Simulation summary

Crystal & Space group & Case & Method & Remark & Result & experiment \\
\hline
TbB$_4$ & P4/mbm & - & PBE0 & - & bulk modulus B 189 GPa & bulk modulus = 176.1 GPa (powder, 295 K, diamond-cell XRD to 10 GPa) \\
CrCl$_3$ & C2/m & - & DFT (PBEsol) & - & spin contribution to the Cr magnetic moment 2.61 μ_B & CrCl3 (hexagonal): ordered moment = 2.7 μB (for Cr, neutron diffraction) \\
cubic perovskite KCoF$_3$ & - & - & r2SCAN-L & - & unit-cell parameter a 4.064 Å & a = 4.069 Å (perovskite, 298 K, cubic or pseudocubic cell) \\
marcasite-type FeSe$_2$ & - & - & vdW-DF2 & - & C33 173 GPa; C44 56.1 GPa; C66 75.3 GPa & - \\
CdCl2-type NiI$_2$ & R$\bar{3}$m & - & r2SCAN0 & - & formation energy -0.80 eV/atom & formation enthalpy = -22.4 kcal/mol (298 K) \\
Pr$_2$Te$_4$O$_{11}$ & C2/c & - & r2SCANh & 4f levels left out & calculated minimum direct band gap 4.81 eV & - \\
Pb$_2$V$_2$O$_5$(SeO$_3$)$_2$ & P$\bar{1}$ & - & HSE06 hybrid DFT & - & atomic volume 14.4 Å³ per atom & volume = 14.04 Å³/atom (293 K, diffraction) \\
Be$_2$(BO$_3$)(OH) & Pbca & - & DFT-LDA & - & ion-clamped dielectric constant 2.73 & - \\
L12 PdAu$_3$ & - & - & PET-OMat (a learned potential that was trained on PBE), at its own relaxed structure and not DFT's & - & atomic volume 17.2 Å³ per atom & - \\
RbInS$_2$ & C2/c & geometry: r2SCAN-rVV10 & HSE06 hybrid DFT & - & calculated band gap 3.28 eV & - \\
molybdite (MoO$_3$) & - & - & HSE06+D3 & D3 may have made this false & unit-cell parameter a 14.159 Å; lattice constant b 3.653 Å; unit-cell parameter c 3.889 Å & a = 13.86, b = 3.697, c = 3.962 Å (diffraction, on the paper's own axes) \\
pyrite-type OsS$_2$ & - & - & r2SCAN, corrected for spin-orbit coupling & - & calculated band gap 0.08 eV & optical gap = 2.0 eV (298 K) \\
NiTa$_2$O$_6$ & P4$_2$/mnm & - & BLYP & - & low-frequency dielectric constant 36.1 & static permittivity = 25 (ceramic, at microwave frequency) \\
YTe$_3$ & Cmcm & - & HSEsol & - & Debye temp. 206 K & Debye temperature = 184 K (in the charge-density-wave state, from the low-temperature heat capacity, on a single crystal) \\
half-Heusler LaPdBi & - & - & HSEsol & - & calculated band gap 0.48 eV & band gap = 0.05 eV (polycrystal, thermal activation of resistivity above room temperature) \\
C & Fd-3m & - & PET-MAD, harmonic, on a structure that the potential relaxed and DFT didn't & without LO-TO splitting & highest-frequency Γ mode without LO–TO splitting 1262 cm-1 & highest zone-centre phonon = 1332 cm⁻¹ (diamond, single crystal, Raman) \\
defect chalcopyrite CdIn2Te4 & I-4 & - & HSE06 hybrid DFT & - & calculated band gap 1.69 eV & band gap = 1.15 eV (293 K, indirect, unpolarized, optical absorption) \\
monoclinic La$_2$Ti$_2$O$_7$ & - & - & rVV10 & - & atomic volume 13.1 Å³ per atom & volume = 12.65 Å³/atom (diffraction) \\
sanmartinite (ZnWO$_4$) & - & - & rev-vdW-DF2 & - & bulk modulus B 148 GPa & bulk modulus = 145 GPa (wolframite, powder, high-pressure x-ray diffraction) \\
perite (PbBiO$_2$Cl) & - & - & revTPSS & - & atomic volume 19.5 Å³ per atom & volume = 19.49 Å³/atom (diffraction) \\
cubic VN & - & - & B3LYP & in the listed cell's axes, as a mean over any domains of the calculated I4/mmm structure & C11 577 GPa; C12 86.2 GPa; C13 86.2 GPa; C33 577 GPa; C44 148 GPa; C66 148 GPa & VN (Fm-3m): C11 = 533 GPa (film, line-focus acoustic microscopy), C12 = 135 GPa (film, line-focus acoustic microscopy), C44 = 133 GPa (film, line-focus acoustic microscopy) \\
half-Heusler ErPdBi & - & - & r2SCAN+D4 & - & bulk modulus B 93 GPa & - \\
NdAlO$_3$ & R$\bar{3}$c & - & RPBE & - & formation energy -3.01 eV/atom & formation enthalpy = -1794.1 kJ/mol (perovskite, 298 K) \\
α-V2O5 & Pmmn & on the r2SCAN+rVV10 structure & DD-RSH-CAM & - & calculated minimum direct band gap 4.85 eV & smallest direct gap = 2.3 eV (powder, diffuse reflectance) \\
delafossite CuGaO$_2$ & - & - & optB86b-vdW & without LO-TO splitting & highest-frequency Γ mode without LO–TO splitting 693 cm-1 & highest zone-centre phonon = 729 cm⁻¹ (rhombohedral delafossite, Raman spectroscopy) \\
xenotime YPO$_4$ & - & - & HSEsol & without LO-TO splitting & highest-frequency Γ mode without LO–TO splitting 1090 cm-1 & highest zone-centre phonon = 1056 cm⁻¹ (295 K, micro-Raman) \\
GdRh2Si2 & I4/mmm & - & PBE0 & - & formation energy -1.32 eV/atom & - \\
demicheleite-(I) (BiSI) & Pnma & - & PBE0 & it relaxed far from the starting structure & calculated minimum direct band gap 3.32 eV & smallest direct gap = 1.63 eV (room-temperature photoluminescence peak) \\
Ba4Au3Ge20 & Pm-3n & - & BLYP & - & atomic volume 26.3 Å³ per atom & volume = 23.32 Å³/atom (diffraction) \\
Bi3O4Cl & C2/c & - & LAK & - & calculated band gap 3.14 eV & optical gap = 2.79 eV (powder, indirect) \\
rutile (TiO$_2$) & - & - & B3LYP & - & ion-clamped dielectric constant 6.24 & electronic permittivity = 7.37 (rutile, weighted mean over directions) \\
α-Ta & - & - & PBE+D3 & - & v$_L$ 4.22 km s⁻¹; speed of sound (shear) 2.05 km s⁻¹; Debye temp. 263 K & longitudinal speed of sound = 4.1 km/s (polycrystal, 293 K), transverse speed of sound = 2.03 km/s, Debye temperature = 240 K (bcc) \\